Calculated properties

Crystal & Symmetry & System & Functional & Remark & Result & experiment \\
\hline
YBr2Cl & P1 & - & r2SCAN+D3(BJ) & without LO-TO splitting & highest optical phonon frequency at Γ 264 1/cm & - \\
LiYSeTe & P3m1 & - & DFT (r2SCAN) & - & formation energy per atom -1.75 eV atom⁻¹ & - \\
Rb2MnGeS4 & I-42m & - & hybrid DFT (HSE06) & - & calculated band gap 3.29 eV & - \\
ScNbMoGa & P4mm & +1% biaxial strain in the (110) plane, other dimensions held & r2SCAN-L & - & DOS within ~0.2 eV of E_F 0.712 states/eV per atom; mean Fermi speed 3.101 10⁵ m/s; energy relative to the unstrained structure 2.850 meV atom⁻¹; mean in-plane normal stress in the tension-positive convention 2.628 GPa & - \\
MgScNO & P4/mmm & +1.2% uniaxial strain along [001] & DD-RSH-CAM & - & calculated band gap 2.33 eV & - \\
Nd3SnN & Pm-3m & - & PBEsol+U & - & magnetization M 1.96 Bohr magnetons per atom & - \\
YVOSe2 & C2/m & - & MS0 & - & volume 18.2 Å^3/atom & - \\
ordered AuGaPSb0.5As0.5 & P2 & - & N12 & - & formation energy per atom -0.01 eV atom⁻¹ & - \\
ordered BaZn2Al0.5Ga0.5Sn & Amm2 & - & DFT (PBEsol) & - & compression modulus 53 GPa & - \\
ordered Hg0.5Zn0.5Te & Pmc2_1 & - & PET-OMat-S (machine-learned potential) & - & isotropic average of the lattice thermal conductivity tensor at 300 K 1.382 W/m·K; isotropic average of the lattice thermal conductivity tensor at 300 K in the absence of isotopic disorder 1.390 W/m·K & - \\
BaWS4 & I4_1/amd & - & hybrid DFT (HSE06) & - & calculated band gap 2.35 eV & - \\
Hf2SiC & P63/mmc & on the lattice of Hf2SiN & hybrid DFT (HSE06) & - & min. optical phonon freq. at Γ (imag. as negative) 70.35 1/cm & - \\
ordered Cd0.25Zn0.75O & P-4m2 & - & DFT (r2SCAN) & - & cell length a 3.290 Å; lattice constant c 9.453 Å; ρ 6.047 g/cm^3; mean nearest-neighbour distance 2.003 Å & - \\
ordered In0.25Al0.75P0.5As0.5 & Amm2 & +1.2% uniaxial strain along [100] & DFT (r2SCAN) & - & volume 23.0 Å^3/atom & - \\
In2GaAl2N5 & I-4m2 & - & PET-MAD-S 1.6 (machine-learned potential) & - & formation energy per atom -0.77 eV atom⁻¹ & - \\
Ga3AlP3Sb & R3m & - & DFT (r2SCAN) & doubtful: the gap is so narrow that the bands may be inverted & hole effective mass (harmonic mean over directions) 0.253 m0 & - \\
EuMn2P2 & P-3m1 & - & hybrid DFT (HSE06) & - & DOS within ~0.2 eV of E_F 0.072 states/eV per atom; spin polarization P close to the Fermi level -23.16 %; largest local spin magnetic moment μ_spin 7.037 Bohr magnetons & - \\
Ba3SrTa2O9 & P-3m1 & +2% biaxial strain in the (0001) plane, other dimensions held & DFT (PBEsol) & without LO-TO splitting & highest optical phonon frequency at Γ 804 1/cm & - \\
AgGaP2S6 & C2 & - & DFT-LDA & - & hole effective mass (harmonic mean over directions) 0.714 m0 & - \\
ScTe (scandium monotelluride) & P6_3/mmc & - & hybrid DFT (HSE06) & - & min. optical phonon freq. at Γ (imag. as negative) 75.92 1/cm & - \\
SrCa2Zn2 & Cmmm & - & hybrid DFT (HSE06) & - & DOS within ~0.2 eV of E_F 0.661 states/eV per atom & - \\
CsCl-type cobalt monosilicide & - & -2.25% biaxial strain in the (001) plane, other dimensions held & DFT (r2SCAN) & without LO-TO splitting & highest optical phonon frequency at Γ 328 1/cm & unstrained CoSi (B20 cubic, P213): highest zone-centre phonon 423.4 cm⁻¹ (single crystal, 40 K, inelastic neutron scattering) \\
Ti2V & P-3m1 & - & rev-vdW-DF2 & - & volume 15.5 Å^3/atom & - \\
Co2AlSi2 & P-3m1 & +0.75% biaxial strain in the (10-10) plane & DFT-LDA & - & DOS within ~0.2 eV of E_F 0.291 states/eV per atom & - \\
InAlN2 & Pmn21 & -1.6% uniaxial strain along [010] & DD-r2SCANH & - & calculated lowest direct band-gap energy E_dir 2.635 eV & Al0.5In0.5N (alloy, wurtzite, P63mc): optical gap 2.56 eV (film, sputtered on sapphire, degenerate n-type 10^20-10^21 cm-3, Burstein-Moss shifted) \\
Mg2Pb3S5 & R-3m & +1% uniaxial strain along [1-100] & MACE-MPA-0 (machine-learned potential) & without LO-TO splitting & highest optical phonon frequency at Γ 326 1/cm & - \\
K2Li2TeSe & Pmc21 & - & PET-OMAD-S (machine-learned potential) & - & compression modulus 22 GPa & - \\
YGaO2Se & P4mm & - & hybrid DFT (HSE06) & - & compression modulus 110 GPa & - \\
PbRhF6 & R-3 & - & SevenNet-l3i5 (machine-learned potential) & - & second-order elastic constant C44 20.95 GPa; Poisson's ratio from the Hill-averaged bulk and shear moduli 0.240; longitudinal acoustic velocity (polycrystalline average) 2.514 km/s; transverse elastic wave velocity in the polycrystal 1.470 km/s; elastic Debye temperature θ_D 190.3 K & - \\
AgZn2AlO4 & I-42m & - & hybrid DFT (HSE06) & - & calculated band gap 1.91 eV & - \\
AgSnSb & P3m1 & - & DFT (PBEsol) & - & DOS within ~0.2 eV of E_F 0.469 states/eV per atom; mean Fermi speed 10.00 10⁵ m/s & - \\
Na2PdF3Br & Amm2 & - & DFT (PBEsol) & - & min. optical phonon freq. at Γ (imag. as negative) -46.74 1/cm & - \\